formula  symmetry  case  method  remark  mean atomic volume [Å³ per atom]  observed
corundum-type vanadium sesquioxide  -  under biaxial strain of -3.6% in the (101̄0) plane  PBEsol  doubtful  9.1  unstrained V2O3 (R-3c): volume = 9.91 Å³/atom (diffraction)
Ti₄In₃  P6/mmm  -  SevenNet-0 (machine-learned potential)  -  19.5  -